Computed values

DFT (PBEsol) predicts that BaPtZn (P63/mmc) (-1% uniaxial strain along [11-20]) (remark: without LO-TO splitting) has an ω_max(Γ) of 185 1/cm.

DFT (PBEsol) predicts that RbKAu2SeS (Amm2) (-1% biaxial strain in the (001) plane) (remark: without LO-TO splitting) has an ω_max(Γ) of 329 1/cm.

MACE-MPA-0 (machine-learned potential) predicts that ordered Sr₀.₅Ca₀.₅YAu₂Zn₂ (C2/m, No. 12) (-1.2% biaxial strain parallel to (001)) (remark: without LO-TO splitting) has an ω_max(Γ) of 165 1/cm.

PET-MAD-S 1.6+D3(BJ) (machine-learned potential) gives MgCs₂BrClI₂ (Immm, No. 71) (remark: without LO-TO splitting) an ω_max(Γ) of 203 1/cm.

DFT (PBEsol) gives NiPdAg2O4 (P2/m) (+1% biaxial strain in the (001) plane) (remark: without LO-TO splitting) an ω_max(Γ) of 624 1/cm.

r²SCAN+D3(BJ) gives HfSeTe (P3m1, No. 156) (P = 1.5 GPa) (remark: without LO-TO splitting) an ω_max(Γ) of 220 1/cm.

HISS predicts that Zn₂Ba₃P₄ (C2/m, No. 12) (remark: without LO-TO splitting) has an ω_max(Γ) of 443 1/cm.

DFT (r2SCAN) predicts that NbCa₅O₆ (C2/m, No. 12) (uniaxial [100] strain of -1.2%) (remark: without LO-TO splitting) has an ω_max(Γ) of 443 1/cm.

DFT (PBEsol) gives ZrBi₂CaO₆ (R3, No. 146) (P = 6 GPa) (remark: without LO-TO splitting) an ω_max(Γ) of 660 1/cm.

PET-MAD-S 1.6 (machine-learned potential) predicts that BeMgCsBr₅ (P1, No. 1) (remark: without LO-TO splitting) has an ω_max(Γ) of 550 1/cm.

GAM predicts that Hg₄PbSeTe₄ (R3m, No. 160) (remark: without LO-TO splitting) has an ω_max(Γ) of 118 1/cm.

MACE-MPA-0 (machine-learned potential) gives Sn2Ge2SSe3 (R3m) (remark: without LO-TO splitting) an ω_max(Γ) of 221 1/cm.

DFT (PBEsol) predicts that AlInBAs₃ (P3m1, No. 156) (remark: without LO-TO splitting) has an ω_max(Γ) of 605 1/cm.

DFT (PBEsol) gives Ti₂ZrO₆ (Cm, No. 8) (P = 10 GPa) (remark: without LO-TO splitting) an ω_max(Γ) of 831 1/cm.

DFT (PBEsol) predicts that Al₂Ag₂Mg (C2/m, No. 12) (P = 4.5 GPa) (remark: without LO-TO splitting) has an ω_max(Γ) of 363 1/cm.

PET-OMat-S+D3(BJ) (machine-learned potential) gives CuNa₅Sb₂ (R-3m, No. 166) (remark: without LO-TO splitting) an ω_max(Γ) of 263 1/cm.

DFT (PBEsol) predicts that NiPt (R-3m, No. 166) (+1% (11-20) biaxial strain, out-of-plane dimension fixed) (remark: without LO-TO splitting) has an ω_max(Γ) of 246 1/cm.

HSEsol predicts that Zn₂ScY (P4/mmm, No. 123) (remark: without LO-TO splitting) has an ω_max(Γ) of 199 1/cm.

PET-OMat-S (machine-learned potential) gives WO₃ (P2₁/c, No. 14) (shear strain of +3.6% between the [001] and [010] directions) (remark: without LO-TO splitting) an ω_max(Γ) of 1006 1/cm.

Measurements on PtTe (R-3m) find a highest zone-centre phonon of 185.1 cm⁻¹ (film, Raman). rVV10 predicts that PtTe (R-3m, No. 166) (uniaxial [1-100] strain of -1.2%) (remark: without LO-TO splitting) has an ω_max(Γ) of 162 1/cm.

DFT (PBEsol) gives In₂Pd₃Ge (P6/mmm, No. 191) (remark: without LO-TO splitting) an ω_max(Γ) of 271 1/cm.

DFT (LDA) predicts that SnSTe (P6₃mc, No. 186) (remark: doubtful: it relaxed to a cell whose proportions differ from the given one's by over 8%; without LO-TO splitting) has an ω_max(Γ) of 259 1/cm.

hybrid DFT (HSE06) predicts that ordered Ba₀.₅Sr₀.₅SO₄ (R-3, No. 148) (remark: without LO-TO splitting) has an ω_max(Γ) of 1198 1/cm.

MACE-MPA-0 (machine-learned potential) gives K2BaSnI6 (R3) (+1.6% uniaxial strain along [11-20], other dimensions held) (remark: without LO-TO splitting) an ω_max(Γ) of 97 1/cm.